## PtNi2Si4 in R-3m, (11-20) surface, 7.3 Å film
SCAN+rVV10 results
remark: doubtful
density of states within about 0.2 eV of the Fermi energy: 0.395 states/eV per atom

## (10-10)-oriented NbMo2 surface in P-3m1, slab thickness = 7.8 Å
DFT-PBEsol results
density of states within about 0.2 eV of the Fermi energy: 0.907 states/eV per atom

## TiCrIrZn in F-43m
hybrid DFT (HSE06) results
density of states within about 0.2 eV of the Fermi energy: 0.035 states/eV per atom
spin polarization near the Fermi level: 99.84 %
largest local magnetic moment (spin contribution): 3.400 Bohr magnetons

## IrGeSe, film, in (001) orientation,, thickness: approx. 14 Å, indexing: ordered cell, substitution: Te for outermost Se
DFT-PBEsol results
remark: doubtful: the average over energy may be far from the value at the Fermi level itself, and can even change the other way
density of states within about 0.2 eV of the Fermi energy: 0.256 states/eV per atom

## Ru2Co2NiAl5 in Amm2, (010) surface, 4.1 Å film
DFT-PBEsol results
density of states within about 0.2 eV of the Fermi energy: 0.966 states/eV per atom
spin polarization near the Fermi level: -22.82 %
largest local magnetic moment (spin contribution): 1.297 Bohr magnetons

## Hf3Ti2C2N3 in Imm2
DFT-PBEsol results
density of states within about 0.2 eV of the Fermi energy: 0.302 states/eV per atom
Hill-averaged shear modulus G_H: 189.5 GPa
VRH Young's modulus: 460.2 GPa
Poisson's ratio (Hill): 0.215
isotropic aggregate V_P: 7.018 km/s
shear sound speed (polycrystalline): 4.231 km/s
measured: Hf3Ti2C2N3 (alloy, Fm-3m): Poisson's ratio = 0.2 (sound velocity)

## (110)-oriented ScAg8Zn2 surface in C2/m, slab thickness = 7.9 Å
hybrid DFT (HSE06) results
density of states within about 0.2 eV of the Fermi energy: 0.379 states/eV per atom

## NiAu, film, in (001) orientation,, approx. thickness 14 Å, Cu instead of the outermost Au
DFT-PBEsol results
density of states within about 0.2 eV of the Fermi energy: 0.972 states/eV per atom
spin polarization near the Fermi level: -53.25 %
largest local magnetic moment (spin contribution): 0.445 Bohr magnetons

## (11-20)-oriented La2AgIn3 surface in P3m1, slab thickness = 4.9 Å
DFT (LDA) results
density of states within about 0.2 eV of the Fermi energy: 1.125 states/eV per atom

## La4YGa5 in P4/mmm, (110) surface, 5.2 Å film
hybrid DFT (HSE06) results
remark: doubtful
density of states within about 0.2 eV of the Fermi energy: 0.483 states/eV per atom

## AgCu5Zn4 in P4/mmm
GAM results
density of states within about 0.2 eV of the Fermi energy: 0.258 states/eV per atom

## VSn2Se6 in R-3
optB88-vdW results
remark: doubtful: the cells may differ in a second way, such as a distortion that only some of them made, so their differences needn't come from the stated change
density of states within about 0.2 eV of the Fermi energy: 0.500 states/eV per atom